First-principles data

When Sr₂CaZn₃ in P4/mmm is calculated with HSE06 hybrid DFT, the density of states within about 0.2 eV of the Fermi level is 0.603 states/eV per atom.
We ran HISS on Pd₃AgCu₂ in P3̄m1 (+3.6% shear strain between [11-20] and [0001]) and found that its density of states within about 0.2 eV of the Fermi level is 0.266 states/eV per atom, its energy relative to the unstrained cell is 2.557 meV/atom and its shear stress is 1.658 GPa.
When MgPt6Zn in Fm-3m is calculated with DFT (PBEsol) (remark: doubtful), the density of states within about 0.2 eV of the Fermi level is 0.884 states/eV per atom.
We ran WC on MgZrCuZn in F-43m and found that its density of states within about 0.2 eV of the Fermi level is 0.418 states/eV per atom and its mean Fermi velocity is 5.911 10⁵ m/s.
When WP₂ in Cmc2₁ (+1% biaxial strain in the (001) plane) is calculated with WC, the density of states within about 0.2 eV of the Fermi level is 0.193 states/eV per atom.
We ran r2SCAN+SOC on MoNi in P4/mmm and found that its density of states within about 0.2 eV of the Fermi level is 1.068 states/eV per atom.
Experiment gives CaMn2Bi2 (trigonal CaAl2Si2-type, P-3m1) an ordered moment of 3.85 μB (for Mn, neutron diffraction). We ran DFT (PBEsol) on CaMn₂Bi₂ in P2₁/m (remark: not the ground state) and found that its density of states within about 0.2 eV of the Fermi level is 0.659 states/eV per atom, its spin polarisation near the Fermi level is -18.21 % and its largest spin moment on one atom is 3.483 μB.
When ZrCu₂Hg in Fm3̄m (on the lattice of ZrCu2Zn) is calculated with r2SCAN meta-GGA, the density of states within about 0.2 eV of the Fermi level is 0.297 states/eV per atom and the mean Fermi velocity is 6.016 10⁵ m/s.
When Fe3GaAl2 in P4/mmm (-3.6% biaxial strain in the (001) plane, other dimensions held) is calculated with AM05, the density of states within about 0.2 eV of the Fermi level is 1.039 states/eV per atom, the spin polarisation near the Fermi level is -65.66 %, the largest spin moment on one atom is 0.721 μB, the energy relative to the unstrained cell is 38.58 meV/atom and the mean in-plane stress, positive in tension is -18.69 GPa.
Experiment gives unstrained TiCo2Al (Fm-3m) an ordered moment of 0.35 μB (for Co). We ran vdW-DF-cx on Heusler TiCo₂Al (-1% uniaxial strain along [110]) and found that its density of states within about 0.2 eV of the Fermi level is 0.560 states/eV per atom, its mean Fermi velocity is 2.853 10⁵ m/s, its spin polarisation near the Fermi level is 42.36 % and its largest spin moment on one atom is 0.505 μB.
We ran DFT (PBEsol) on Lu2SbTe in R3m and found that its density of states within about 0.2 eV of the Fermi level is 0.562 states/eV per atom, its mean Fermi velocity is 3.799 10⁵ m/s, its shear modulus (Hill average) is 36.81 GPa, its Young's modulus (Hill average) is 93.44 GPa, its elastic constant C11 is 102.9 GPa and its elastic constant C12 is 40.89 GPa.
When NiAs-type SnCu in P6₃/mmc (+1.5% shear strain between [0001] and [11-20]) is calculated with r2SCAN+SOC, the density of states within about 0.2 eV of the Fermi level is 0.318 states/eV per atom, the mean Fermi velocity is 11.68 10⁵ m/s, the energy relative to the unstrained cell is 0.695 meV/atom and the shear stress is 0.803 GPa.